LDA (VWN) run on colquiriite-type LiCaVF6 (P-31c) finished: magnetic moment per atom = 0.2 Bohr magnetons per atom
DFT-PBEsol run on Fe₃Nb (Fm3̄m), fixed NbW₃ cell finished: magnetic moment per atom = 1.5 Bohr magnetons per atom
DFT-PBE run on PtNiAu2 (P2/m), on the lattice of PtPdAu2 finished: magnetic moment per atom = 0.2 Bohr magnetons per atom
DFT (LDA) run on TlNiO3 (R3c) finished: magnetic moment per atom = 0.0 Bohr magnetons per atom
DFT (LDA) run on hcp Tm (P63/mmc), +3% biaxial strain in the (0001) plane finished: magnetic moment per atom = 1.1 Bohr magnetons per atom; vs measured: unstrained Tm (P63/mmc): saturation moment per atom = 7.14 μB (extrapolated to 0 K)
DFT-r2SCAN run on cobalt fluoride, two-dimensional (2D) nanosheet finished: magnetic moment per atom = 1.0 Bohr magnetons per atom
DFT-PBEsol run on CrMnO4 (Cmmm) finished: magnetic moment per atom = 0.2 Bohr magnetons per atom; vs measured: Mn0.5Cr0.5O2 (alloy, orthorhombically distorted rutile, CaCl2 type, Pnnm): saturation moment per atom = 0.107 μB
DFT-PBEsol run on trivanadium tetrasulfide (C2/m), magnetic moments reversed on every other (010) plane finished: magnetic moment per atom = 0.0 Bohr magnetons per atom
DFT-r2SCAN run on hcp cobalt (P6₃/mmc) finished: magnetic moment per atom = 1.8 Bohr magnetons per atom; vs measured: saturation moment per atom = 1.72 μB (single crystal, Magnetization curves down to 2.4 K)
PW91 run on Ti2VPtAl4 (Pmmm), at 4 GPa finished: magnetic moment per atom = 0.3 Bohr magnetons per atom
rSCAN run on CoRh (P3m1), biaxially strained by -2.4% in the (0001) plane finished: magnetic moment per atom = 1.1 Bohr magnetons per atom
DFT-r2SCAN run on CoGe (Pm3̄m), magnetic moments reversed on every other (001) plane finished: magnetic moment per atom = 0.0 Bohr magnetons per atom
DFT-PBE run on HfO₄V (I4̄m2), -3% biaxial strain parallel to (001), zero out-of-plane strain finished: magnetic moment per atom = 0.2 Bohr magnetons per atom
DFT-r2SCAN run on CaNiB3O7 (Cmme) finished: magnetic moment per atom = 0.1 Bohr magnetons per atom
r2SCAN+rVV10 run on CdCl2-type NiCl2 (R-3m), -2% biaxial strain in the (0001) plane finished: magnetic moment per atom = 0.7 Bohr magnetons per atom
DFT (LDA) run on MnNiP (P-62m), +2.4% biaxial strain in the (10-10) plane finished: magnetic moment per atom = 0.7 Bohr magnetons per atom
DFT-PBEsol run on FeNi₆Pt (P4/mmm), applied [110]–[001] shear of +1.2% finished: magnetic moment per atom = 0.9 Bohr magnetons per atom
DFT-PBEsol run on Fe₃Li₃O₈Te (R3̄m) finished: magnetic moment per atom = 0.9 Bohr magnetons per atom
PBE+U run on Fe₃O₁₆P₄V (Pm) finished: magnetic moment per atom = 0.1 Bohr magnetons per atom
DFT-PBEsol run on B₂MnNiP₂ (Pm) finished: magnetic moment per atom = 0.3 Bohr magnetons per atom
PBE+U run on calcium-ferrite-type CaCr₂O₄ finished: magnetic moment per atom = 0.0 Bohr magnetons per atom
revPBE run on cubic tetranickel nitride finished: magnetic moment per atom = 0.4 Bohr magnetons per atom
DFT-PBE run on Na2CuF4 (P21/c), +1% uniaxial strain along [010] finished: magnetic moment per atom = 0.1 Bohr magnetons per atom
DFT-PBE run on Fe₃Ni₂ (P4/mmm) (remark: doubtful) finished: magnetic moment per atom = 1.8 Bohr magnetons per atom; vs measured: Fe0.6Ni0.4 (alloy, Fm-3m): saturation moment per atom = 1.8 μB (experimental value quoted from Swartzendruber et al.)